Volume, by material and method

KCuPO4 (P21)
- lab: 14.19 Å³/atom (diffraction)
- calculated, r2SCAN+U: 14.12 Å³/atom
- calculated, DFT (r2SCAN): 14.08 Å³/atom

Mn3(AsO4)2 (P21/c)
- lab: 13.09 Å³/atom (296 K, diffraction)
- calculated, r2SCAN+U: 13.17 Å³/atom

NaBa4Sb3O12 (Im-3m)
- lab: 14.18 Å³/atom (298 K, diffraction)
- calculated, DFT (r2SCAN): 14.3 Å³/atom
- calculated, revPBE+D3: 14.49 Å³/atom
- calculated, DFT (LDA): 13.72 Å³/atom
- calculated, hybrid DFT (HSE06): 14.23 Å³/atom
- calculated, PBE0: 14.22 Å³/atom

Cs2Zr(IO3)6 (R-3)
- lab: 17.35 Å³/atom (diffraction)
- calculated, DFT (r2SCAN): 17.79 Å³/atom

BaDy2NiO5 (Immm)
- lab: 13.75 Å³/atom (diffraction)
- calculated, DFT (r2SCAN): 13.56 Å³/atom
- calculated, DFT (PBEsol): 13.21 Å³/atom
- calculated, DFT (PBE): 13.86 Å³/atom
- calculated, MACE-MPA-0 (machine-learned potential): 13.99 Å³/atom
- calculated, hybrid DFT (HSE06): 13.57 Å³/atom

NdTa7O19 (P-6c2)
- lab: 12.38 Å³/atom (diffraction)
- calculated, DFT (r2SCAN): 12.45 Å³/atom

Mg(ClO4)2·4H2O (C2/m)
- lab: 10.97 Å³/atom (348 K, diffraction)
- calculated, r2SCAN+rVV10: 10.32 Å³/atom
- calculated, r2SCAN+D3: 9.95 Å³/atom

Ce3Sn (Pm-3m)
- lab: 29.90 Å³/atom (diffraction)
- calculated, PET-OMat-S (machine-learned potential): 27.64 Å³/atom
- calculated, DFT (PBEsol): 25.66 Å³/atom
- calculated, DFT (r2SCAN): 28.94 Å³/atom
- calculated, DFT (PBE): 27.65 Å³/atom
- calculated, SevenNet-l3i5 (machine-learned potential): 27.67 Å³/atom

PbMoO3(SeO3) (P-1)
- lab: 14.53 Å³/atom (200 K, diffraction)
- calculated, DFT (r2SCAN): 14.75 Å³/atom

C50H56F4N4S2 (P-1)
- lab: 9.86 Å³/atom (293 K, diffraction)
- calculated, rVV10: 9.075 Å³/atom

C6H2Br2ClF (P21/c)
- lab: 15.79 Å³/atom (173 K, diffraction)
- calculated, r2SCAN+rVV10: 15.13 Å³/atom

C28H16N4O2S2 (P-1)
- lab: 11.31 Å³/atom (298 K, diffraction)
- calculated, r2SCAN+rVV10: 10.49 Å³/atom